At the r2SCAN level, Mn2PN3 in Cmc2_1 shows a largest altermagnetic splitting of 0.24 eV and a mean altermagnetic splitting of 0.041 eV.

At the r2SCAN level, Li2MnCl4 in Imma shows a formation energy of -1.88 eV/atom.

At the r2SCAN level, Na2Sn3 in P2_1/m shows a density of 4.14 g/cm³, a cohesive energy of 2.51 eV/atom and a states at Fermi level of 0.19 per eV per atom.

According to r2SCAN, Li2GdAu4 in I4/mmm has a largest atomic moment of 7.10 μB, a magnetisation of 0.67 T, a size of the spin polarisation at Fermi level of 13 % and a lead of parallel spins over the best other order of 15 meV per magnetic atom.

According to r²SCAN+U, Li2NiGaO4 in P-1 has a formation energy of -1.88 eV/atom.

According to PBE, BeB2 in R3m has a formation energy of -0.02 eV/atom. Experiment gives BeB2 (phase not stated) a formation enthalpy of -15.5 kcal/mol (298 K).

According to r²SCAN+rVV10, CsLiCl2 in P3_221 has a volume of 31.3 Å³/atom.

At the r²SCAN+rVV10 level, PbSbO2I in I4mm shows a magnetic moment of 0.00 μB/atom.

According to r²SCAN+rVV10, Ca2C6S in R-3m has a volume of 13.3 Å³/atom.

At the r2SCAN level, LuMn6GaSn5 in P-6m2 shows a largest atomic moment of 3.64 μB, a magnetisation of 0.00 T, a size of the spin polarisation at Fermi level of 0.0 % and a lead of parallel spins over the best other order of -28 meV per magnetic atom.

According to diffusion Monte Carlo on cohesion (with LDA's fixed nodes, against r²SCAN), NaMgSb in P4/nmm has a correction by diffusion Monte Carlo to the cohesive energy of -0.08 eV per atom.

According to r2SCAN, MnO2 in R-3m has a formation energy of -1.94 eV/atom. Experimentally, MnO2 (phase not stated) has a formation enthalpy of -519.7 kJ/mol (298 K).

At the r2SCAN level, UIr2AlSi in P4/nmm shows a formation energy of -0.93 eV/atom.

At the PBEsol level, Ag2ReO4 in P3m1 shows a volume of 18.4 Å³/atom.

At the RPBE against the same mixture level, CaCuAs in P6_3/mmc (compare: mixture) shows an energy in RPBE above the mixture of its competing phases of -85 meV per atom.

According to PBE0, PbFCl-type SrClF has a magnetic moment of 0.00 μB/atom.

At the r²SCAN+D4 level, YNbN2I2 in P21/m shows a volume of 25.4 Å³/atom.

According to r2SCAN, Cs2PtBrCl3 in Amm2 has a density of 3.99 g/cm³, an energy above competing phases of 11 meV/atom and a cohesive energy of 3.30 eV/atom.

At the r²SCAN+rVV10 level, RbIn(CO3)2 in R-3m shows a volume of 13.4 Å³/atom.

At the r2SCAN level, β-NaFeO2-type LiGaS2 shows a calculated band gap of 3.66 eV. In the lab, it shows a band gap of 4.15 eV (orthorhombic Pna21, single crystal, optical absorption).

At the PBEsol+DMFT at 600 K with a fixed double counting level, Co2NiBe2 in I4/mmm (double counting: fixed, kelvin: 600) shows a magnetic ions' share of the states at the poorer edge of the gap by DMFT, taken as 0 if there is no gap or a wide band sets it of 0.0 %.

At the r2SCAN level, Cr5Se7Cl in R3m shows a formation energy of -0.86 eV/atom.

At the r²SCAN+rVV10 level, TlLuMg3S5 in P2/m shows a formation energy of -1.66 eV/atom.

At the PBEsol+DMFT at 600 K, paramagnetic level, Sr4NiTaO8 in Cmmm (double counting: following, kelvin: 600) shows a gap of the paramagnet by DMFT of 0.3 eV and a paramagnet's largest lasting local moment along one axis by DMFT of 1.0 μB.